- Co<sub>2</sub>OF<sub>3</sub> (Cmcm): DFT-HSE06 magnitude of the largest Co magnetic moment within atomic spheres 2.87 μB, magnitude of the largest O magnetic moment within atomic spheres 0.34 μB
- Pm<sub>2</sub>MnCl<sub>8</sub> (C2/m): r²SCAN+U+rVV10 total magnetic moment without the 4f contribution 5 μB per formula unit, magnetization μ₀M without 4f moments 0.21 T
- washing soda (Na<sub>2</sub>CO<sub>3</sub>·10H<sub>2</sub>O): r²SCAN+rVV10 effective mass of electrons 0.57 mₑ
- VOF (Pnma): r²SCAN+U valence band edge splitting ΔE<sub>v</sub> between spin channels 2.22 eV, opposite-spin CBM relative to the overall CBM 1.18 eV
- CoPbK2O4 (I-4): DFT-HSE06 magnitude of the largest Co magnetic moment within atomic spheres 2.50 μB
- NpTa2N5 (Cmcm): DFT-HSE06 calculated energy band gap 1.86 eV
- CeCs3F6 (Fm-3m): r²SCAN+U cell volume per atom 26.4 Å3/atom; vs experimental value: volume = 24.48 Å³/atom (diffraction)
- VPd<sub>6</sub>Pt<sub>2</sub> (Fmmm): DFT-r2SCAN C11 263 GPa, C12 183 GPa, C13 192 GPa, C22 268 GPa, C23 178 GPa, C33 257 GPa
- PdPtAuZn (F-43m): DFT-r2SCAN ε″ (interband, 3 eV) 9.7, ε″ (interband, 5 eV) 6.0
- KAuH (C2/m): DFT-r2SCAN electron effective mass at 21° from c* 0.37 mₑ, electron effective mass along b 0.41 mₑ, conduction-band effective mass along the [10−1] axis 0.76 mₑ
- TaMnFeGe (F-43m): DFT-r2SCAN bulk modulus K 253 GPa
- Pd<sub>7</sub>Pt<sub>2</sub> (P-31m): DFT-r2SCAN Pd 4d orbital occupancy per atom 9.2, centroid of the occupied Pd 4d PDOS (E<sub>F</sub> = 0) -2.67 eV, Pt 5d orbital occupancy per atom 8.9, centroid of the occupied Pt 5d PDOS (E<sub>F</sub> = 0) -3.12 eV
- CaSc<sub>2</sub>Pd<sub>4</sub>Zn (R-3m): DFT-r2SCAN abs(C<sub>Q</sub>) for Sc 13.7 MHz, highest Sc NQR frequency 2.94 MHz, EFG V<sub>zz</sub> (Zn) -2.97 ×10²¹ V/m², EFG asymmetry parameter η at the Zn site 0.00, abs(C<sub>Q</sub>) for Zn 8.75 MHz, highest Zn NQR frequency 2.63 MHz
- MnAgAu (I4mm): DFT-r2SCAN net magnetization 1.41 μB/atom
- Na<sub>5</sub>AuCl<sub>4</sub> (I4/mmm): r²SCAN+rVV10 valence-band separation E<sub>v1</sub> − E<sub>v2</sub> 1.62 eV
- FeBO<sub>3</sub> (Pnma): r²SCAN+U d<sub>NN</sub>(B–O) 1.37 Å, d<sub>NN</sub>(Fe–O) 2.00 Å
- SrZnC (C2/m): DFT-r2SCAN NN C–C separation 1.26 Å, NN Zn–Zn separation 2.45 Å, d<sub>NN</sub>(Sr–C) 2.71 Å
- NiRuIrPt (P4mm): DFT-r2SCAN average Bader volume per Ni atom 10.1 Å³, average Bader volume per Ru atom 12.6 Å³, average Bader volume per Ir atom 15.1 Å³, average Bader volume per Pt atom 16.0 Å³
- NbPd5 (R32): DFT-r2SCAN cell volume per atom 15.2 Å3/atom
- Pd<sub>3</sub>PtBi<sub>2</sub> (Immm): DFT-r2SCAN Fermi-level density of states g(E<sub>F</sub>) in the presence of SOC 0.58 per eV per atom
- Ba<sub>2</sub>In<sub>2</sub>Bi<sub>2</sub>As (C2/m): r²SCAN+rVV10 DOS at E<sub>F</sub> 0.27 per eV per atom
- ScAm(BO3)2 (R-3): DFT-r2SCAN average Bader charge of Sc 2.18 e, average Bader charge of Am 2.22 e, average Bader charge of B 2.41 e, average Bader charge of O -1.54 e
- Y<sub>3</sub>AgAl<sub>3</sub>Sn<sub>2</sub> (P-62m): DFT-r2SCAN worst-axis ρ<sub>0λ</sub> 30.8 ×10⁻¹⁶ Ω m²
- CoNiP (Pnma): DFT-r2SCAN Co 3d partial density of states at the Fermi level per eV per Co atom 0.54, Ni 3d partial density of states at the Fermi level per eV per Ni atom 0.17, P 3p partial density of states at the Fermi level per eV per P atom 0.14